First-principles data

DFT-PBEsol run on Lu2SbAs (R-3m) finished: volume = 24.4 Å³/atom
MS2 run on ordered TiSe₀.₅S₀.₅ (P6̄m2), 1 + 1 superlattice finished: volume = 15.8 Å³/atom
PET-MAD-S 1.6 (machine-learned potential) run on TaScN₂ (R3m) finished: volume = 10.9 Å³/atom
PET-OMAD-S (machine-learned potential) run on Ta2Pd5Ir5 (P2/c), 2 + 2 superlattice finished: volume = 14.7 Å³/atom
DFT-r2SCAN run on SnTi₂C MAX phase finished: volume = 14.9 Å³/atom
DFT-PBEsol run on SrMgSb (I4/mmm) finished: volume = 28.8 Å³/atom
DFT-r2SCAN run on Ru₂CdP (Cmcm) finished: volume = 15.3 Å³/atom
DFT-PBEsol run on CrB-type YGe (Cmcm) finished: volume = 22.0 Å³/atom
DFT-r2SCAN run on Au (P6/mmm) finished: volume = 18.9 Å³/atom; vs observed: Au (Fm-3m): volume 16.96 Å³/atom (diffraction)
DFT-r2SCAN run on WMoRh2 (P4/mmm) finished: volume = 14.6 Å³/atom
DFT-PBEsol run on HfCo₂Si₂ (I4/mmm) finished: volume = 13.0 Å³/atom
DFT-PBEsol run on Y2SnGe (C2/m), 2 + 2 superlattice finished: volume = 24.3 Å³/atom
r2SCAN+SOC run on TiTaSi (P4/nbm), 2 + 2 superlattice finished: volume = 15.7 Å³/atom
PET-OMat-S+D3(BJ) (machine-learned potential) run on Al₂CuAgSe₂Te₂ (C2) finished: volume = 25.5 Å³/atom
DFT-PBEsol run on Ti₃Ta₃Ge₂ (R32), 1 + 1 superlattice finished: volume = 16.1 Å³/atom
DFT-r2SCAN run on AuLi₂Sb (F4̄3m) finished: volume = 17.5 Å³/atom; vs observed: volume 16.71 Å³/atom (diffraction)